Compound & Space group & System & Functional & Remark & Top optical phonon [cm⁻¹] & experiment \\
\hline
zircon-type hafnium(IV) silicate & - & +1% isotropic strain within the (110) plane & GGA-PBEsol & without LO-TO splitting & 992 & unstrained HfSiO4 (I41/amd): highest zone-centre phonon 1022 cm⁻¹ (powder, Raman spectroscopy) \\
Nb2O5 & C2/m & - & r2SCAN meta-GGA & doubtful: a label or description may not fit the structure that was computed; without LO-TO splitting & 970 & highest zone-centre phonon 995 cm⁻¹ (N, 298 K) \\
RbMgAs & P4/nmm, tetragonal & - & r2SCAN meta-GGA & without LO-TO splitting & 294 & - \\
lead titanium oxide & P21/m, monoclinic & - & r2SCAN meta-GGA & without LO-TO splitting & 803 & PbTiO3 (tetragonal perovskite, P4mm): highest zone-centre phonon 626.8 cm⁻¹ (ceramic, 300 K, unpolarised Raman) \\
IrPt3 & Pmmm, orthorhombic & - & PET-OMAD-S (machine-learned potential) & without LO-TO splitting & 196 & - \\
Ta2Al & I4/mmm, tetragonal & - & SOGGA & without LO-TO splitting & 313 & - \\
CrFe2Pd2 & I4/mmm, tetragonal & under 4.5 GPa & PET-OMat-S (machine-learned potential) & without LO-TO splitting & 261 & - \\
Ru3P2 & P-3m1, trigonal & - & GGA-PBEsol & without LO-TO splitting & 417 & - \\